## Mo3Ag (P2/m)
r2SCAN results
lattice constant a: 2.657 Å
lattice constant b: 4.478 Å
lattice constant c: 5.508 Å
density: 10.27 g/cm³
mean distance to the nearest neighbour: 2.657 Å
β of the conventional cell: 102.4 °

## Fe3Ni2 (C2/m), -0.75% uniaxial strain along [001]
PBE results
lattice constant a: 11.72 Å
lattice constant b: 4.026 Å
lattice constant c: 2.449 Å
density: 8.278 g/cm³
mean distance to the nearest neighbour: 2.437 Å
shortest distance from Fe to its first shell of neighbours: 2.434 Å

## LiLaNb2O7 (I-4m2)
LDA results
lattice constant a: 3.837 Å
lattice constant c: 19.13 Å
density: 5.232 g/cm³
mean distance to the nearest neighbour: 1.991 Å

## ordered W0.75Mo0.25S2 (P-6m2)
PBE+D3(BJ) results
lattice constant a: 3.152 Å
lattice constant c: 24.23 Å
density: 7.199 g/cm³
mean distance to the nearest neighbour: 2.405 Å
shortest distance from W to its first shell of neighbours: 2.407 Å
longest distance from W to its first shell of neighbours: 2.407 Å

## Pd4GeSi (Pmmn), at 2 GPa
r2SCAN results
lattice constant a: 4.317 Å
lattice constant b: 5.580 Å
lattice constant c: 7.169 Å
density: 10.12 g/cm³
mean distance to the nearest neighbour: 2.488 Å
shortest distance from Pd to its first shell of neighbours: 2.390 Å

## Dy2Mn14In3 (R-3)
PBE results
lattice constant a: 8.826 Å
lattice constant c: 13.57 Å

## ordered Mo0.75W0.25Se2 (Pmm2), +0.75% biaxial strain in the (010) plane
PBE+D3(BJ) results
lattice constant a: 3.301 Å
lattice constant b: 12.69 Å
lattice constant c: 5.718 Å
density: 7.653 g/cm³
mean distance to the nearest neighbour: 2.532 Å
shortest distance from Se to its first shell of neighbours: 2.531 Å

## LiZn4PBi2 (P4/mmm), at 3 GPa
PBEsol results
lattice constant a: 4.141 Å
lattice constant c: 11.42 Å
density: 6.083 g/cm³
mean distance to the nearest neighbour: 2.535 Å
shortest distance from Zn to its first shell of neighbours: 2.499 Å
longest distance from Zn to its first shell of neighbours: 2.928 Å

## C14 Laves phase NbFe2 (P6_3/mmc), -4.5% biaxial strain in the (0001) plane
PBEsol results
remark: doubtful
lattice constant a: 4.504 Å
lattice constant c: 8.063 Å
density: 9.595 g/cm³
mean distance to the nearest neighbour: 2.396 Å
shortest distance from Fe to its first shell of neighbours: 2.215 Å
longest distance from Fe to its first shell of neighbours: 2.410 Å
lab value: unstrained NbFe2 (MgZn2 type (C14), P63/mmc): a = 4.82, c = 7.87 Å

## 2H-SiC (P63mc), +0.75% biaxial strain in the (0001) plane
r2SCAN results
lattice constant a: 3.098 Å
lattice constant c: 5.042 Å
density: 3.177 g/cm³
mean distance to the nearest neighbour: 1.894 Å
shortest distance from C to its first shell of neighbours: 1.894 Å
longest distance from C to its first shell of neighbours: 1.899 Å
lab value: unstrained SiC (2H, P63mc): a = 3.076, c = 5.058 Å; unstrained SiC (α (2H), P63mc): density = 3.18 g/cm³ (single crystal, whiskers)

## CdHgSe2 (R3m)
r2SCAN results
lattice constant a: 4.364 Å
lattice constant c: 21.32 Å
density: 6.674 g/cm³
mean distance to the nearest neighbour: 2.666 Å
shortest distance from Se to its first shell of neighbours: 2.660 Å
longest distance from Se to its first shell of neighbours: 2.681 Å

## Ta3AlC2 (P63/mmc), +3.6% biaxial strain in the (0001) plane
r2SCAN results
lattice constant a: 3.200 Å
lattice constant c: 18.66 Å
density: 11.91 g/cm³
mean distance to the nearest neighbour: 2.323 Å
shortest distance from Al to its first shell of neighbours: 2.847 Å
longest distance from Al to its first shell of neighbours: 3.200 Å
lab value: unstrained Ta3AlC2 (P63/mmc): a = 3.09, c = 19.135 Å (293 K, diffraction), density = 12.2 g/cm³ (theoretical density from lattice parameters)

## ordered Si0.5Ge2.5N4 (Pm), +3% biaxial strain in the (001) plane
r2SCAN results
lattice constant a: 8.201 Å
lattice constant b: 3.145 Å
lattice constant c: 7.896 Å
density: 4.795 g/cm³
mean distance to the nearest neighbour: 1.821 Å
shortest distance from Si to its first shell of neighbours: 1.736 Å

## HfTi2Ni3Sn3 (Imm2), +0.8% uniaxial strain along [001]
PBE results
lattice constant a: 4.240 Å
lattice constant b: 12.71 Å
lattice constant c: 6.062 Å
density: 8.196 g/cm³
mean distance to the nearest neighbour: 2.574 Å
shortest distance from Ni to its first shell of neighbours: 2.556 Å

## ZrTa4C5 (C2/m), +2.4% biaxial strain in the (001) plane
PBE results
lattice constant a: 10.86 Å
lattice constant b: 3.271 Å
lattice constant c: 7.780 Å
density: 12.16 g/cm³
mean distance to the nearest neighbour: 2.240 Å
shortest distance from Zr to its first shell of neighbours: 2.296 Å

## K3Ag3Bi2 (P-6m2)
r2SCAN results
lattice constant a: 5.446 Å
lattice constant c: 9.866 Å
density: 5.628 g/cm³
mean distance to the nearest neighbour: 3.080 Å